Simulation summary

compound  symmetry  measured  method  remark  formation enthalpy [eV per atom]
AgCuAu2Sn2  Immm  -  rev-vdW-DF2  doubtful: it relaxed to a cell whose proportions differ from the given one's by over 8%  -0.04
Ta5WMo4  P4/mmm  -  GGA-PBEsol  -  -0.18
Y4BS3  Cmmm  -  r2SCAN+SOC  -  -1.92
Mg3CoF8  C2/m  -  r2SCAN+rVV10  doubtful: it includes the strain energy of another functional's geometry  -3.51
Cs6Sn2Bi5Sb  P1  -  r²SCAN  -  -0.45
MoBiF6  R-3  -  r²SCAN  -  -2.55
AgSnBi  I4mm  -  PET-OMAD-S (machine-learned potential)  -  0.04
α-YC2  -  formation enthalpy -98.01 kJ/mol (High-temperature mass spectrometry of De Maria et al.)  HSE  doubtful: it includes the strain energy of another functional's geometry  -0.30
Ti2Pt3Zn2  R-3m  -  r2SCAN+SOC  -  -0.75
SrCaAuAsO6  Cm  -  GGA-PBEsol  -  -1.76
SrNi4O8  R-3m  -  r²SCAN  doubtful: it includes the strain energy of another functional's geometry  -1.39
RaAg2SiSe4  I222  -  GGA-PBEsol  -  -0.74
In2Sn5  Immm  -  r²SCAN  doubtful: it includes the strain energy of another functional's geometry  0.18
CdTe  Pnma  CdTe (F-43m): formation enthalpy -0.479 eV/atom (single crystal, 298 K)  r²SCAN  -  -0.48
RbNaCdTeSe  Ama2  -  GGA-PBEsol  -  -0.84
Ba2CaAl2P4  C2/m  -  WC  doubtful: it includes the strain energy of another functional's geometry  -1.01